Calculated properties

formula; symmetry; case; theory; result; expt.
SrRuP(1 0 0) surface; P4/nmm, No. 129; thickness t = 8.0 Å; r2SCAN+SOC; work function φ 3.44 eV; -
cryolite-type Na3ScF6; -; -; hybrid DFT (HSE06); "cell parameter a 5.601 angstrom; lattice parameter b 5.815 angstrom; c-axis lattice parameter 9.827 angstrom"; a = 5.602 Å (diffraction, on the paper's own axes)
Zr3S2Se4; P3m1, No. 156; substitutional Br impurity at the Se site (site 4 of 4), 1 in every 16 substituted; r2SCAN+rVV10; ΔE_sub -0.27 eV; -
Y3Cu2Ga9; C2/m, No. 12; neutral Ga monovacancy (6-fold site), 28 atoms/cell; BEEF-vdW; average DOS within approximately ±0.4 eV of the Fermi level 0.362 states/eV per atom; -